According to r2SCAN meta-GGA, wurtzite-derived Zn₃WN₄ has a volumetric mass density of 7.41 g/cm³, an energy relative to competing phases of -187 meV per atom and a cohesive energy of 4.35 eV per atom.
According to HSE06 hybrid DFT, SrLa₂Sc₂O₇ in I4/mmm, No. 139 has a Young's modulus calculated with HSE06 of 196 GPa, a shear modulus (HSE06) of 77 GPa and a K0 of 148.3 GPa.
At the r2SCAN meta-GGA level, Ba₄OCl₆ (barium oxychloride) in P6₃mc, No. 186 shows a bulk modulus B of 33 GPa.
According to r2SCAN meta-GGA, B1 yttrium nitride has a formation enthalpy of -2.0 eV per atom. In the lab, YN (Fm-3m) shows a formation enthalpy of -71.5 kcal/mol, or -1.55 eV/atom (fcc, 298 K).
According to r2SCAN+U, Magnéli phase V₅O₉ has a volumetric mass density of 4.67 g/cm³, an energy relative to competing phases of 1 meV per atom and a density of states at the Fermi level of 0.12 per eV per atom.
According to the relaxation of a second structure type (r2SCAN+rVV10), chalcopyrite CdSnAs2 in I-42d has a DFT bandgap difference (α-NaFeO₂ type minus original structure) of 0.00 eV and a ΔV/V0 (original phase → α-NaFeO₂ type) of -19.7 %.
According to r2SCAN+rVV10, trigonal lithium potassium sulfate has an atomic volume of 14 A^3/atom. In experiments on KLiSO4 (P63), the volume is 14.12 Å³/atom (diffraction).
At the a learned potential, quasi-harmonic to first order, on a structure that the potential relaxed and DFT didn't level, Zr₂TiN₂ in C2/m, No. 12 shows a direction-averaged linear CTE at room temperature (MLIP) of 5.5 10⁻⁶/K, a mean linear thermal expansion coefficient from 300 to 1000 K predicted by a machine-learning potential of 6.5 10⁻⁶/K, an average Grüneisen parameter at room temperature from a machine-learning potential of 1.39 and a constant-volume temperature derivative of pressure at room temperature from a machine-learned force field of 3.36 MPa/K.